PBEsol predicts that AlI3La2(0001) surface [P-3m1] has a specific surface energy of 0.02 J/m2.
r2SCAN+rVV10 predicts that AgIn5Se8 [P-42m] has a crystal density of 5.50 g/cc, an energy above the convex hull of competing phases of 5 meV atom⁻¹ and a cohesive energy of 3.33 eV/atom.
r2SCAN+U gives TiO [P63/mmc] a mean atomic volume of 10.0 A^3/atom. In experiments on TiO (Fm-3m), the volume is 9.11 Å³/atom (diffraction).
G0W0 from r2SCAN, with spin-orbit coupling where it matters, at 300 K predicts that AlGeO3 [P-31m] has a m*_DOS (holes, G0W0) of 0.78 m0.
Boltzmann equation in PET-OMat, on a structure that the potential relaxed and DFT didn't gives Mg3VO4 [Pm-3m] (temperature: 300) (remark: without scattering by spins) a direction-averaged lattice thermal conductivity at 300 K from the phonon BTE with a machine-learning interatomic potential of 26.93 W/m·K, a phonon thermal conductivity in the direction of highest conductivity at 300 K from Boltzmann transport calculations with an ML potential of 26.93 W/m·K, a phonon thermal conductivity κph in the direction where it is lowest, from the Boltzmann equation with an ML potential at 300 K of 26.93 W/m·K, a ratio of largest to smallest principal lattice thermal conductivity at 300 K from the phonon Boltzmann equation with a machine-learnt potential of 1.00, an isotropic average of κl at 300 K in the absence of isotopic disorder (MLFF-based Boltzmann transport calculation) of 27.92 W/m·K and a κL along a at 300 K (MLIP, BTE) of 26.93 W/m·K.
PBE0 predicts that HfO3Ra [Pm-3m] has a PBE0 band gap of 5.97 eV.
HSE06 predicts that Al3FO12Si3Tl4 [P-43n] has a theoretical minimum direct energy gap of 5.16 eV.
r2SCAN predicts that Ba2HfO6Sc [Fm-3m] has a mean atomic volume of 14.6 A^3/atom.